Computed values

When Sn2ZnCd3SSe5 (P3m1) is calculated with PET-OMAD-S (machine-learned potential), the mean atomic volume is 28.6 Å³/atom.
When ScReC2 (P63/mmc) is calculated with PET-OMat-S (machine-learned potential), the polycrystalline shear modulus in the Voigt-Reuss-Hill approximation is 168.0 GPa, the Young's modulus E in the Hill approximation is 415.5 GPa, the C11 is 484.2 GPa, the C12 is 176.1 GPa, the C13 is 141.8 GPa and the C33 is 481.8 GPa.
We ran optB88-vdW on HfPtVTe6 (P3m1) (remark: doubtful: it includes the strain energy of another functional's geometry) and found that its ΔH_f is -0.41 eV/atom.
We ran PBE+D3(BJ) on 2H-WSe2 (P63/mmc) and found that its lowest q = 0 optical phonon frequency ν_opt (minus sign if imaginary) is 26.56 1/cm and its one-third of the trace of the high-frequency dielectric tensor is 13.09.
When Ge3Si5 (Amm2) is calculated with PBEsol, the mean atomic volume is 21.0 Å³/atom.
We ran LDA (VWN) on PdPbBi (I4mm) (+1.5% (001) biaxial strain) and found that its density of states at the Fermi energy is 0.436 states/eV per atom and its ⟨v_F⟩ is 8.433 10⁵ m/s.
When SbFeO2S (Pmm2) is calculated with optB88-vdW, the net spin moment is 0.63 Bohr magnetons per atom.
We ran r2SCAN on ZrO2 (C2/m) (keeping the TiO2 lattice) (remark: doubtful: a control may not isolate what it is meant to, or may not be quite as described) and found that its calculated E_g is 4.50 eV. In the lab, unstrained ZrO2 (phase not stated) shows a band gap of 6.0 eV (298 K).
When ZrTi4N5 (R-3m) (+0.8% (10-10) biaxial strain) is calculated with PBE, the mean atomic volume is 10.2 Å³/atom.
We ran PW91 on PtNi3In4 (R3) and found that its N(E) within ~0.2 eV of E_F is 0.440 states/eV per atom.
When Ir is calculated with PBEsol, the bulk modulus is 391 GPa. As measured, it has a bulk modulus of 360 GPa (fcc, powder, 298 K, XRD compression EoS fit).
We ran PBE on HfCo2PdSi4 (Pm) ((010) in-plane biaxial strain of -2.25%, no out-of-plane cell relaxation) and found that its calculated E_g is 0.00 eV.
We ran PBE on GeSi5C6 (P3m1) and found that its ΔH_f is -0.15 eV/atom.
We ran PBE on L12 ScAl3 (Pm-3m) ((001) in-plane biaxial strain of +1.5%, no out-of-plane cell relaxation) and found that its mean nearest-neighbour distance is 2.925 Å, its shortest Sc–neighbor distance in the first coordination shell is 2.925 Å and its maximum distance from Sc to its first-shell neighbors is 2.947 Å.
When NbSiC2 (P63mc) is calculated with PET-OMat-S (machine-learned potential), the bulk modulus is 184 GPa.
When Mg3Cu2O4Cl2 (I4/mmm) (at 3 GPa) is calculated with LDA, the N(E) within ~0.4 eV of E_F is 0.144 states/eV per atom.
We ran PET-MAD-S 1.6 (machine-learned potential) on Pb2CdSe3 (P-3m1) and found that its C44 is 26.85 GPa, its Poisson's ratio (Hill) is 0.332, its polycrystalline longitudinal sound velocity is 3.225 km/s, its polycrystalline transverse sound velocity is 1.618 km/s and its Debye temperature Θ_D from the average sound velocity is 179.7 K.
When Mn3Ge (Pm-3m) is calculated with PBEsol, the ΔH_f is -0.07 eV/atom.
When tausonite (SrTiO3) (+2% (110) biaxial strain) is calculated with PBE, the calculated minimum direct energy gap is 1.982 eV. Measurements on unstrained SrTiO3 (cubic perovskite, Pm-3m) find a smallest direct gap of 3.75 eV.
When CuAu-ordered Ga2SbAs (+1.6% (100) biaxial strain) is calculated with r2SCAN, the lowest q = 0 optical phonon frequency ν_opt (minus sign if imaginary) is 74.59 1/cm.
When SnCO4 (P4/nbm) is calculated with PBEsol (remark: doubtful), the N(E) within ~0.4 eV of E_F is 0.101 states/eV per atom.
We ran PBE on Ba2TiTaO6 (P4/mmm) (-0.75% biaxial strain in the (001) plane) and found that its mean atomic volume is 13.4 Å³/atom.
We ran PET-OMat-S (machine-learned potential) on Sr2ZrRuO6 (P4/mmm) (under an applied pressure of 8 GPa) and found that its mean atomic volume is 12.9 Å³/atom.
When Ba2HfPbO6 (P4/mmm) is calculated with TPSS (remark: doubtful), the m_h* (harmonic average over directions) is 1.522 m_e.
When Ti3Ta2Ru4Cu (P4mm) is calculated with PBE, the N(E) within ~0.2 eV of E_F is 0.455 states/eV per atom.
When CdI2-type FeBr2 (keeping the CoBr2 lattice) is calculated with LDA, the net spin moment is 1.33 Bohr magnetons per atom. Experimentally, unstrained FeBr2 (P-3m1) has a saturation moment per atom of 1.416 μB (in a saturating field, 4.2 K, magnetization above the metamagnetic transition at 3.15 T).
We ran PBEsol on Zr3VO8 (Pm-3m) (under an applied pressure of 4 GPa) and found that its lattice constant a is 4.960 Å, its theoretical density is 6.158 g/cm^3, its mean nearest-neighbour distance is 2.115 Å, its shortest V–neighbor distance in the first coordination shell is 2.098 Å, its maximum distance from V to its first-shell neighbors is 2.098 Å and its dilatation ΔV/V is -1.510 %.
When GaAl2BAs4 (Cm) (under uniaxial strain of +2.4% in the [100] direction) is calculated with GFN1-xTB (tight binding), the strain energy per atom is 3.339 meV/atom and the applied uniaxial stress (σ > 0 for tension) is 2.251 GPa.
We ran PET-MAD-S 1.6 (machine-learned potential) on IrPtSi2 (P21/m) (-0.75% (100) biaxial strain) and found that its mean atomic volume is 14.6 Å³/atom.
When Ti2CN (C2/m) (C2/m order) is calculated with SCAN (remark: doubtful: it includes the strain energy of another functional's geometry), the ΔH_f is -1.53 eV/atom.
When CoAgCu2 (C2/m) is calculated with LDA, the net spin moment is 0.38 Bohr magnetons per atom.
We ran PBE on InSc3O6 (Cm) and found that its mean first-shell distance ⟨R⟩ for the Sc site is 2.131 Å.